Calculated properties

tetragonal Cu5Hg (space group P4/mmm, #123)
functional: DFT-r2SCAN
crystal density: 11.00 g/cc
mean nearest-neighbour (NN) spacing: 2.525 Å
cell length a: 2.966 Å
lattice constant c: 8.899 Å
shortest Hg–X distance (X any atom): 2.773 Å

Y3As2Bi (space group P-3m1), P3m1 order with 17% unlike pairs
functional: MS-PBEl
remark: doubtful: a label or description may not fit the structure that was computed
electronic density of states near the Fermi level (within about 0.4 eV): 0.157 states/eV per atom

monoclinic C2CuN2Se2 (space group C2/m, #12)
functional: rVV10
electronic density of states near the Fermi level (within about 0.4 eV): 0.292 states/eV per atom
spin polarization near EF: -0.67 %
maximum local spin moment: 0.110 μB

tetragonal Hf2O6PbSr (space group P4/mmm, #123)
functional: MS2
average electron effective mass: 0.79 m_e

tetragonal Cu2MnPt (space group P4/mmm, #123), at 10 GPa
functional: SevenNet-0 (machine-learned potential)
cell volume per atom: 12.3 A^3/atom

rhombohedral Ge2Si3Sn2 (space group R3m, #160), +0.8% biaxial strain in the (0001) plane
functional: DFT-r2SCAN
cell length a: 4.156 Å
lattice constant c: 70.58 Å
crystal density: 4.407 g/cc
mean nearest-neighbour (NN) spacing: 2.465 Å
shortest center-to-vertex distance in the Ge coordination polyhedron: 2.386 Å
d_max from Ge to its first coordination shell: 2.638 Å

trigonal Cd2Hg2SSe3 (space group P3m1, #156)
functional: DFT-PBEsol
remark: without LO-TO splitting
highest-frequency Γ mode without LO–TO splitting: 254 cm-1

cubic AsCoCu (space group F-43m, #216)
functional: DFT-r2SCAN
bulk modulus B: 151 GPa

orthorhombic Al6Co5 (space group Immm, #71)
functional: DFT-r2SCAN
electronic density of states near the Fermi level (within about 0.4 eV): 0.396 states/eV per atom
shear modulus (VRH average): 115.9 GPa
modulus of elasticity (Hill average): 284.7 GPa
ν_VRH: 0.228
longitudinal wave velocity of the polycrystalline aggregate: 7.611 km s⁻¹
shear sound speed (polycrystalline): 4.517 km s⁻¹

La2Pd5PtSi (space group Cm)
functional: OFR2
remark: doubtful: it includes the strain energy of another functional's geometry
E_form: -0.91 eV per atom

C8H10N2O6 (space group P1), +1.2% uniaxial strain along [100]
functional: r2SCAN+D3(BJ)
cell length a: 4.888 Å
unit-cell parameter b: 5.276 Å
lattice constant c: 9.432 Å
crystal density: 1.637 g/cc
mean nearest-neighbour (NN) spacing: 1.101 Å
shortest center-to-vertex distance in the H coordination polyhedron: 0.978 Å
measured: C8H10N2O6 (P1): a = 4.918, b = 5.49, c = 9.532 Å (293 K, X-ray diffraction, on the paper's own axes)

Cu3PTe4 (space group I-42m)
functional: DFT-HSE06
electronic density of states near the Fermi level (within about 0.2 eV): 0.033 states/eV per atom

tetragonal Au3SbSr4 (space group I4/mmm, #139), +2% biaxial strain in the (001) plane
functional: DFT-HSE06
theoretical E_gap: 0.00 eV

rhombohedral AlAs5BGa3 (space group R3m, #160)
functional: DFT-HSE06
E_form: -0.28 eV per atom

Ca2YO3 (space group P-3m1)
functional: DFT-PBEsol
minimum optical phonon frequency ω_min at the Γ point (imaginary modes negative): 145.5 cm-1

rhombohedral Br6CdK2Sn (space group R3, #146)
functional: DFT-PBEsol
Debye temperature (elastic): 136.3 K

tetragonal SeSiTi (space group P4/nmm, #129)
functional: DFT-PBEsol
bulk modulus B: 122 GPa

tetragonal N2NbTa3Zr2 (space group P4mm, #99), +1.6% biaxial strain in the (001) plane, other dimensions held
functional: r2SCAN+SOC
theoretical E_gap: 0.00 eV

hexagonal Ag4BaMg6 (space group P-6m2, #187), +4.5% shear strain between [11-20] and [0001]
functional: DFT-r2SCAN
mean nearest-neighbour (NN) spacing: 2.869 Å
shortest center-to-vertex distance in the Ag coordination polyhedron: 2.737 Å
d_max from Ag to its first coordination shell: 2.957 Å

Pb2HgS2Cl2 (space group C2/m), +1% biaxial strain in the (001) plane
functional: SevenNet-l3i5 (machine-learned potential)
cell volume per atom: 32.9 A^3/atom

orthorhombic Ba4Co (space group Fdd2, #43)
functional: DFT-PBEsol
E_form: 0.16 eV per atom

tetragonal CuInPdZr (space group P42/mmc, #131)
functional: DFT-PBEsol
cell volume per atom: 16.8 A^3/atom

ZrTi2PtSi4 (space group Pm)
functional: optPBE-vdW
theoretical E_gap: 0.00 eV

Nb3VAu2 (space group P-1)
functional: DFT-HSE06
remark: doubtful: it includes the strain energy of another functional's geometry
energy relative to the Amm2 ordering: 2.364 meV atom⁻¹

ScGa2 (space group P6/mmm)
functional: TM
E_form: -0.65 eV per atom

tetragonal FeIn2S4 (space group I-4, #82)
functional: DFT-r2SCAN
total magnetic moment per atom: 0.57 μB/atom

LaCoH5 (space group Immm)
functional: PET-OMat-S (machine-learned potential)
remark: without LO-TO splitting
highest-frequency Γ mode without LO–TO splitting: 1802 cm-1

orthorhombic AuIn5Sb6 (space group C222, #21)
functional: PET-MAD-S 1.6 (machine-learned potential)
remark: without LO-TO splitting
highest-frequency Γ mode without LO–TO splitting: 174 cm-1

C16Co3CrNO14 (space group P21/m)
functional: DFT-HSE06
theoretical minimum direct band gap: 2.847 eV

rhombohedral BiO6Sr3 (space group R-3, #148)
functional: SCAN
remark: doubtful: it includes the strain energy of another functional's geometry
E_form: -2.18 eV per atom

RuCoCu2Al6 (space group P3m1)
functional: PET-OMat-S (machine-learned potential)
shear modulus (VRH average): 69.14 GPa
modulus of elasticity (Hill average): 174.6 GPa
c11: 206.6 GPa
c12: 85.08 GPa
c13: 66.11 GPa
c33: 255.7 GPa

TaMoAuAl5 (space group Pmm2)
functional: CHGNet 0.3.0 (machine-learned potential)
remark: doubtful: it relaxed to a cell whose proportions differ from the given one's by over 8%
cell volume per atom: 15.8 A^3/atom